First-principles data

crystal	symmetry	case	theory	remark	result	observed
Zr<sub>3</sub>N<sub>2</sub>	R-3m	at 4.5 GPa	PET-OMat-S (machine-learned potential)	-	volume 14.3 Å³/atom	-
B19 MoRh	Pmma	+2.4% uniaxial strain along [010], other dimensions held	DFT-r2SCAN	without LO-TO splitting	highest optical phonon frequency at Γ 208 cm^-1	-
ordered HfSe<sub>1.5</sub>Te<sub>0.5</sub>	Cm	at 2 GPa	rev-vdW-DF2	-	volume 25.2 Å³/atom	-
Al<sub>2</sub>Ga<sub>3</sub>As<sub>3</sub>P<sub>2</sub>	Cm	+0.75% shear strain between [001] and [010]	DFT-r2SCAN	-	calculated direct band gap 1.814 eV	-
Pt<sub>2</sub>ZrS<sub>2</sub>Se<sub>4</sub>	P3m1	-	r2SCAN+D3(BJ)	without LO-TO splitting	highest optical phonon frequency at Γ 325 cm^-1	-
Cu<sub>6</sub>TiIr	P4/mmm	-	DFT-HSE06	doubtful: it includes the strain energy of another functional's geometry	enthalpy of formation 0.14 eV atom⁻¹	-
tetragonal BaO<sub>2</sub>	I4/mmm	-3% biaxial strain in the (110) plane	DFT-r2SCAN	-	volume 15.9 Å³/atom	unstrained BaO2 (I4/mmm): volume = 16.33 Å³/atom (diffraction)
AlGaAu<sub>3</sub>Sb<sub>5</sub>	R3m	on the lattice of In3GaAlSb5	DFT-r2SCAN	-	DOS within ~0.2 eV of E<sub>F</sub> 0.580 states/eV per atom	-